DFT results

L12 FePd3 in Pm-3m, at 2.5 GPa
functional: GGA-PBEsol
atomic volume: 14 Å^3/atom

TlCdSbBr6 in P312
functional: PET-OMAD-S (machine-learned potential)
atomic volume: 35 Å^3/atom

orthorhombic titanium(II) chloride in Fmm2
functional: LDA
atomic volume: 18 Å^3/atom

MnNbO3 in R-3c, no spin
functional: GGA-PBEsol
atomic volume: 11 Å^3/atom

Pb2TiBiSe6 in R-3
functional: GGA-PBEsol
atomic volume: 28 Å^3/atom

trigonal SnGe4Pb7 in P3m1
functional: r²SCAN
atomic volume: 29 Å^3/atom

rhombohedral Mg2TiAu2Ga2 in R-3m
functional: GGA-PBEsol
atomic volume: 18 Å^3/atom

CS2 in Cmce, at 4 GPa
functional: r2SCAN+D4
atomic volume: 20 Å^3/atom

rhombohedral Pd2NiSn4 in R-3m, +3% uniaxial strain along [1-100]
functional: HISS
atomic volume: 20 Å^3/atom

monoclinic Ni5AgCu4Bi2 in Cm
functional: GGA-PBEsol
atomic volume: 13 Å^3/atom

C9H5N in P-1, +0.75% biaxial strain in the (001) plane
functional: r2SCAN+rVV10
remark: doubtful: the cell isn't fully relaxed
atomic volume: 11 Å^3/atom
measured: unstrained C9H5N (P-1): volume 11.57 Å³/atom (173 K, diffraction)

monoclinic Ca2Au2Cu3 in C2/m
functional: BEEF-vdW
atomic volume: 20 Å^3/atom

orthorhombic La2YBiTe2 in Imm2, +2.4% uniaxial strain along [001]
functional: HSE
atomic volume: 33 Å^3/atom

Tl2SCl4Br2 in I4/mmm
functional: r²SCAN
atomic volume: 27 Å^3/atom

hexagonal zinc telluride in P6_3/mmc
functional: vdW-DF-C09
atomic volume: 29 Å^3/atom
measured: ZnTe (F-43m): volume 28.08 Å³/atom (diffraction)

CsLiInBi in R3m
functional: LDA
atomic volume: 34 Å^3/atom